| Formula | Symmetry | Case | Theory | Remark | Volume [Å³/atom] | experiment |
|---|---|---|---|---|---|---|
| cubic Al₃Pu | - | +3% equibiaxial strain in (001) | r2SCAN | - | 19.8 | - |
| Au₂NiSn | R3m | - | SevenNet-0 (machine-learned potential) | - | 18.6 | - |
| CrIr₄Ti₈V₃ | Pm3̄m | - | PBEsol | - | 14.3 | - |
| Fe₂MnNi | P4/mmm | +0.8% equibiaxial strain in (001) | MACE-MPA-0 (machine-learned potential) | - | 11.3 | - |
| Ga₄In₄Se₇Te | P3m1 | - | rev-vdW-DF2 | - | 28.1 | - |
| S₇TeW₃Zr | P3m1 | P = 1 GPa | GFN1-xTB (tight binding) | doubtful: it relaxed to a cell whose proportions differ from the given one's by over 8% | 18.0 | - |
| CoFeMn | Pnma | - | HSE12s | - | 10.2 | - |
| Fe₇TaZr | Cm | - | PBEsol | - | 12.6 | - |
| Ag2NiSn | P3m1 | - | LDA | - | 16.4 | - |
| AlBiO₃ | C2/m | +2% equibiaxial strain in (001) | PBEsol | - | 12.3 | - |
| C₂₈H₂₀N₂O₂S₂ | P2₁/c | P = 1.5 GPa | r2SCAN+D3(BJ) | - | 9.0 | C28H20N2O2S2 (P21/c) at ambient pressure: volume = 10.08 Å³/atom (123 K, diffraction) |
| Mg₄Se₅TeZn₂ | P3m1 | - | PET-MAD-S 1.6 (machine-learned potential) | - | 26.2 | - |
| GaB3N2As2 | P-6m2 | - | rev-vdW-DF2 | - | 17.2 | - |
| Ta4CrW3N4 | I4mm | - | MACE-MPA-0 (machine-learned potential) | - | 12.1 | - |
| BaO₆PbTi₂ | Amm2 | uniaxially strained by +1.6% along [010] | r2SCAN | - | 12.9 | - |
| TaNiGe | P4/nmm | - | r2SCAN | - | 14.1 | - |